Calculated properties

## alpha-V2O5
r2SCAN results
lattice constant a: 3.549 Å
lattice constant b: 11.59 Å
lattice constant c: 4.272 Å
density: 3.438 g/cm³
mean distance to the nearest neighbour: 1.697 Å
shortest distance from V to its first shell of neighbours: 1.590 Å
expt.: a = 3.562 Å (12 K, X-ray powder diffraction, on the paper's own axes), density = 3.35 g/cm³ (298 K)